{"formula": "ordered GaSe0.5S0.5", "case": "neutral sulfur antisite on the selenium site in a sheet, 36-atom cell", "xc": "HSE06", "remark": "doubtful", "IP [eV]": 6.3}
{"formula": "ordered Ga0.5Al0.5N (010) surface", "sg": "Pmc21", "case": "5.4 Å film", "xc": "PBE+D3(BJ)", "remark": "doubtful: it includes the strain energy of another functional's geometry", "surface energy σ [J/m²]": 1.9}
{"formula": "Mg7Li", "sg": "P-6m2", "case": "Pb substituting for Mg (site 2 of 3), 1 in 21", "xc": "PBEsol", "a-axis length [Å]": 6.334, "unit cell dimension c [Å]": 5.104, "average distance from the dopant site to its 12 nearest neighbors [Å]": 3.170, "relative change in volume per atom [%]": 0.720}
{"formula": "ScIn2GaAl2N6", "sg": "Cm", "xc": "PET-OMat-S (machine-learned potential)", "S-wave velocity of the polycrystalline material [km/s]": 3.683, "elastic Debye temperature θ_D [K]": 518.8}
{"formula": "ordered Sn0.25Ge0.25Si0.5O2", "sg": "C2", "xc": "PBE", "mean atomic volume [Å³ per atom]": 16}
{"formula": "V2TaMoC4", "sg": "C2/m", "case": "neutral carbon monovacancy (next to 1 Mo, 2 Ta and 3 V), 32-atom cell", "xc": "PBEsol", "mean outward NN displacement Δr around the defect [Å]": 0.107, "largest host-atom relaxation distance [Å]": 0.182}
{"formula": "Co3Al8 (100) surface", "sg": "C2/m", "case": "8.0 Å film", "xc": "r2SCAN", "work function φ [eV]": 3.9}
{"formula": "LaYO3 (11-20) surface", "sg": "P3m1", "case": "7.6 Å film", "xc": "PBE", "calculated lowest direct band-gap energy E_dir [eV]": 3.063}
{"formula": "ordered ZnS0.5Se0.5", "sg": "P3m1", "case": "neutral zinc self-interstitial, 36-atom cell, from the pure elements", "xc": "PBEsol+D3(BJ)", "remark": "doubtful: it includes the strain energy of another functional's geometry", "E_f [eV]": 2.9}
{"formula": "BaSi", "case": "(001) film, about 10 Å thick", "xc": "PBE", "work function φ [eV]": 2.5}
{"formula": "covellite CuS", "sg": "P63/mmc", "case": "(0001) surface, 5.4 Å film", "xc": "PBEsol", "work function φ [eV]": 4.6}
{"formula": "Pd", "xc": "PBEsol", "Voigt–Reuss–Hill shear modulus [GPa]": 51.29, "polycrystalline Young's modulus (Hill) [GPa]": 142.0, "single-crystal elastic constant C11 [GPa]": 243.3, "single-crystal elastic constant C12 [GPa]": 186.1, "single-crystal elastic constant C44 [GPa]": 75.82, "unscreened plasma energy averaged over polarisation directions [eV]": 7.461, "experimental value": "shear modulus = 48.3 GPa, Young's modulus = 124 GPa (in tension), C11 = 234 GPa, C12 = 176.1 GPa (0 K, low-temperature limit), C44 = 71.6 GPa (single crystal, 298 K), plasma energy = 6.5 eV (crystalline, Drude range up to 0.16 eV, damping 0.16 eV, optical)"}
{"formula": "La2NCl3", "sg": "Ibam", "case": "neutral nitrogen self-interstitial, 24-atom cell", "xc": "PBEsol+D3", "total magnetic moment per cell [Bohr magnetons]": 1, "largest local magnetic moment (spin contribution) [Bohr magnetons]": 0.395}
{"formula": "MgSc2Ga2", "sg": "P4/mbm", "case": "neutral gallium self-interstitial, 30-atom cell, from the pure elements", "xc": "LDA", "remark": "doubtful: it includes the strain energy of another functional's geometry", "E_f [eV]": 0.4}
{"formula": "ordered MoS1.5Se0.5", "sg": "P21/m", "case": "two-dimensional crystal, 2 layers", "xc": "r2SCAN+rVV10", "cleavage energy [J/m²]": 0.4}
{"formula": "ZrNb3B8", "sg": "P6/mmm", "xc": "PBE", "mean atomic volume [Å³ per atom]": 10}